Crystal, Space group, Case, Functional, Remark, Result, experiment
CaRaSn, "Pnma, #62", -, r2SCAN, -, calculated VBM–CBM gap 0.54 eV, -
monoclinic zirconia, -, -, r2SCAN, -, cell volume per atom 11.8 Å3/atom, volume 11.74 Å³/atom (diffraction)
BaSc2O4, Cmcm, -, PBE, -, calculated VBM–CBM gap 2.63 eV, -
Cs2Zn3N2S, P1, -, r2SCAN, -, E_f -0.43 eV/atom, -
EuHg2, "P6/mmm, #191", -, r2SCAN, -, E_f -0.56 eV/atom, -
Ni3Sn-type lanthanum trialuminide, -, -, r2SCAN, -, modulus of elasticity in shear 42 GPa; Young modulus 103 GPa, -
lithium aluminate (LiAlO2), "P63mc, #186", -, the Bethe-Salpeter equation (on r2SCAN's bands), -, "BSE-calculated electron–hole binding energy of the lowest-lying spin-singlet exciton 0.754 eV; splitting between the lowest singlet and the lowest bright exciton 0.000 meV; total oscillator strength f_tot of the first bright exciton 10.48 per nm³; f_osc (first bright exciton, optimal polarization) 15.7 per nm³; E(S1) − E(T1) 180.2 meV", -
Co2KO3, "Cc, #9", -, r2SCAN+U, -, cell volume per atom 14.1 Å3/atom, -
CoIn4LaMg, "P4/mmm, #123", -, r2SCAN, -, cell volume per atom 23.2 Å3/atom, -
AgLaO2, "P63/mmc, #194", -, r2SCAN, -, cell volume per atom 19.4 Å3/atom, -
Au2Ni2O8Pd3, "P-1, #2", -, r2SCAN+U, -, E_f -0.61 eV/atom, -
ILi3O, "P63/mmc, #194", -, PBE, -, magnetic moment 0.00 μ_B/atom, -
Pt2RbS3, "R-3m, #166", -, r2SCAN, -, calculated VBM–CBM gap 1.45 eV, -
CrFS, "Pmmn, #59", -, r2SCAN+rVV10, the magnetic order is undecided, magnetic moment 0.00 μ_B/atom, -
cesium nitrite (CsNO2), "Cmcm, #63", -, r2SCAN+rVV10, -, E_f -1.04 eV/atom, CsNO2 (Pm-3m): formation enthalpy -85 kcal/mol (298 K)
zinc thioaluminate (ZnAl2S4), "Pc, #7", -, r2SCAN+rVV10, -, density 2.84 g/cm^3; cohesive energy Ec 4.26 eV/atom, "ZnAl2S4 (wurtzite, P63mc): density 2.65 g/cm³ (direct experimental density, not x-ray)"
KCoO2, P41212, -, r2SCAN, -, max. atomic moment 2.53 μB; net magnetization 0.00 T; energy advantage of parallel spin alignment over the best alternative arrangement -273 meV per magnetic atom, -
Al2CoCrO6, "R3, #146", -, r2SCAN+U, -, max. atomic moment 2.42 μB; net magnetization 0.00 T; energy advantage of parallel spin alignment over the best alternative arrangement -1 meV per magnetic atom, -
AlCrO3, "R-3, #148", -, r2SCAN, -, magnetic moment 0.00 μ_B/atom, -
AgBaInP2, "I-4m2, #119", -, r2SCAN+rVV10, -, cell volume per atom 23.7 Å3/atom, -
CuF6K2, "I4/mmm, #139", -, r2SCAN, the magnetic order is undecided, magnetic moment 0.11 μ_B/atom, -
O4RuTi, "I41/a, #88", -, r2SCAN+U, -, E_f -2.25 eV/atom, -
Ba4FeO5, "Pmmm, #47", "double counting: following, kelvin: 600", "PBEsol+DMFT at 600 K, paramagnetic", -, paramagnetic DMFT band gap 0.9 eV; largest long-lived local moment of the paramagnet along a single axis from dynamical mean-field theory 3.8 μB; maximum instantaneous local moment along a single axis (DMFT) 3.86 μB, -
barium thorate (BaThO3), "Pnma, #62", -, r2SCAN, -, calculated VBM–CBM gap 4.70 eV, -
LiNbO3-type FeScO3, R3c, -, r2SCAN+U, -, maximum altermagnetic spin splitting 0.14 eV; energy by which the lowest altermagnetic ordering is favored over its best non-AM competitor 53.1 meV per magnetic atom, -
CrO2Rb, "R-3m, #166", -, r2SCAN+U, -, E_f -2.01 eV/atom, -
Cd2Te3Tl2, "Cmc21, #36", -, r2SCAN+rVV10, -, magnetic moment 0.00 μ_B/atom, -
Li2Ca6Fe2N5, C2/m, -, r2SCAN, -, magnetic moment 0.00 μ_B/atom, -
ordered Rb0.2Li0.8F, "I-4, #82", -, r2SCAN0, -, cell volume per atom 11.7 Å3/atom, -
FrCs2AgAt4, Cm, -, r2SCAN, -, cell volume per atom 51.8 Å3/atom, -
ordered K1.6Na0.4S, "I4/m, #87", -, r2SCAN, -, E_f -1.24 eV/atom, -
K2CoF6, Fm-3m, -, HSE06, -, calculated VBM–CBM gap 3.99 eV, -